DFT results

Q: What does r²SCAN give for PbSb2O6-type nickel antimonate?
A: The a-axis lattice constant is 5.171 Å, the lattice parameter c is 4.421 Å, the mass density is 6.457 g cm⁻³, the mean nearest-neighbour (NN) spacing is 2.008 Å, the shortest center-to-vertex distance in the Ni coordination polyhedron is 2.138 Å and the longest Ni bond length in the first coordination shell is 2.138 Å.
Experiment gives it a = 5.076, c = 4.533 Å (powder XRD).

Task: estimate the PBEsol result for Cs₂NaMnH₆ (P-3m1, trigonal).
Answer: a-axis lattice constant 6.173 Å, lattice parameter c 5.598 Å, mass density 3.144 g cm⁻³, mean nearest-neighbour (NN) spacing 2.003 Å, shortest center-to-vertex distance in the Cs coordination polyhedron 3.031 Å and longest Cs bond length in the first coordination shell 3.119 Å

Q: What does PBEsol give for Hf4MnCu (P4/mmm)?
A: The a-axis lattice constant is 3.154 Å, the lattice parameter c is 10.68 Å, the mass density is 13.02 g cm⁻³, the mean nearest-neighbour (NN) spacing is 2.760 Å, the shortest center-to-vertex distance in the Cu coordination polyhedron is 2.812 Å and the longest Cu bond length in the first coordination shell is 3.154 Å.

Q: What does HSE06 give for Sr₂AlNbO₆ (strontium aluminum niobate) (P4/mmm, tetragonal) (uniaxial [001] strain of +1%)?
A: The a-axis lattice constant is 3.910 Å, the lattice parameter c is 7.869 Å, the mass density is 5.398 g cm⁻³, the mean nearest-neighbour (NN) spacing is 2.082 Å, the shortest center-to-vertex distance in the Nb coordination polyhedron is 1.953 Å and the longest Nb bond length in the first coordination shell is 1.955 Å.

Task: estimate the PBEsol result for Cu2In2Te3S (C2).
Answer: a-axis lattice constant 13.44 Å, b-axis lattice constant 6.001 Å, lattice parameter c 6.019 Å, mass density 5.899 g cm⁻³, mean nearest-neighbour (NN) spacing 2.445 Å and angle between the a and c axes of the conventional cell 116.5 deg

Task: estimate the r²SCAN result for Pt₂Ge₃Se₅ (R-3m, rhombohedral) (pressurized to 6 GPa).
Answer: a-axis lattice constant 3.796 Å, lattice parameter c 44.99 Å, mass density 8.901 g cm⁻³, mean nearest-neighbour (NN) spacing 2.633 Å, shortest center-to-vertex distance in the Pt coordination polyhedron 2.585 Å and longest Pt bond length in the first coordination shell 2.595 Å

Q: What does PBEsol give for 2H-copper gallium oxide (uniaxial [0001] strain of +2%)?
A: The a-axis lattice constant is 2.956 Å, the lattice parameter c is 11.66 Å, the mass density is 6.220 g cm⁻³, the mean nearest-neighbour (NN) spacing is 1.905 Å, the shortest center-to-vertex distance in the O coordination polyhedron is 1.874 Å and the longest O bond length in the first coordination shell is 1.999 Å.
In experiments on unstrained CuGaO2 (R-3m), the density is 6.034 g/cm³ (X-ray).

Task: estimate the HSE06 result for Be₃Zn₃S₄Te₂ (P3m1, trigonal) (biaxially strained by +1.5% in the (0001) plane).
Answer: a-axis lattice constant 3.880 Å, lattice parameter c 18.62 Å, mass density 4.151 g cm⁻³, mean nearest-neighbour (NN) spacing 2.266 Å, shortest center-to-vertex distance in the Zn coordination polyhedron 2.342 Å and longest Zn bond length in the first coordination shell 2.642 Å

Q: What does r²SCAN give for Zr5Ru4In (P4/mmm)?
A: The a-axis lattice constant is 3.244 Å, the lattice parameter c is 17.39 Å, the mass density is 8.851 g cm⁻³, the mean nearest-neighbour (NN) spacing is 2.845 Å, the shortest center-to-vertex distance in the Zr coordination polyhedron is 2.805 Å and the longest Zr bond length in the first coordination shell is 3.264 Å.

Q: What does PBEsol give for Np2Rh2Sn (P4/mbm) (+3% uniaxial strain along [001])?
A: The a-axis lattice constant is 7.352 Å, the lattice parameter c is 3.675 Å, the mass density is 13.35 g cm⁻³, the mean nearest-neighbour (NN) spacing is 2.767 Å, the shortest center-to-vertex distance in the Rh coordination polyhedron is 2.749 Å and the longest Rh bond length in the first coordination shell is 2.897 Å.

Task: estimate the HSE06+D3 result for SiBr₄ (tetrabromosilane) (C2/c, monoclinic) (pressurized to 8 GPa).
Answer: a-axis lattice constant 11.03 Å, b-axis lattice constant 4.963 Å, lattice parameter c 9.863 Å, mass density 4.785 g cm⁻³, mean nearest-neighbour (NN) spacing 2.161 Å and mean Si-site bond distance (CN = 4) 2.161 Å
Experiment gives SiBr4 (phase not stated) at ambient pressure a density of 3.292 g/cm³ (202 K).

Task: estimate the r²SCAN result for Ta₇Mo (I4/mmm, tetragonal) (biaxially strained by +0.5% in the (001) plane).
Answer: a-axis lattice constant 4.671 Å, lattice parameter c 13.06 Å, mass density 15.88 g cm⁻³, mean nearest-neighbour (NN) spacing 2.834 Å, shortest center-to-vertex distance in the Ta coordination polyhedron 2.829 Å and longest Ta bond length in the first coordination shell 3.339 Å

Q: What does HSE06 give for NaGeBiTe₃ (P3m1, trigonal)?
A: The a-axis lattice constant is 4.357 Å, the lattice parameter c is 11.26 Å, the mass density is 6.165 g cm⁻³, the mean nearest-neighbour (NN) spacing is 3.068 Å, the shortest center-to-vertex distance in the Ge coordination polyhedron is 2.900 Å and the longest Ge bond length in the first coordination shell is 3.189 Å.

Q: What does PBEsol give for Li₂CN₂ (lithium carbodiimide) (I4/mmm, tetragonal) (biaxially strained by +1% in the (001) plane)?
A: The a-axis lattice constant is 3.694 Å, the lattice parameter c is 8.638 Å, the mass density is 1.518 g cm⁻³, the mean nearest-neighbour (NN) spacing is 1.568 Å, the shortest center-to-vertex distance in the N coordination polyhedron is 1.236 Å and the longest N bond length in the first coordination shell is 1.236 Å.
Experiment gives unstrained Li2CN2 (tetragonal, I4/mmm) a = 3.69, c = 8.67 Å and a density of 1.51 g/cm³.

Task: estimate the r²SCAN result for MoRu5 (Cmmm) (at 6 GPa).
Answer: a-axis lattice constant 3.789 Å, b-axis lattice constant 11.44 Å, lattice parameter c 3.787 Å, mass density 12.16 g cm⁻³, mean nearest-neighbour (NN) spacing 2.661 Å and shortest center-to-vertex distance in the Ru coordination polyhedron 2.649 Å

Q: What does PBEsol give for Al₅SiS₄ (I4/m, tetragonal) (pressurized to 12 GPa)?
A: The a-axis lattice constant is 7.810 Å, the lattice parameter c is 4.919 Å, the mass density is 3.224 g cm⁻³, the mean nearest-neighbour (NN) spacing is 2.441 Å, the shortest center-to-vertex distance in the Al coordination polyhedron is 2.433 Å and the longest Al bond length in the first coordination shell is 2.511 Å.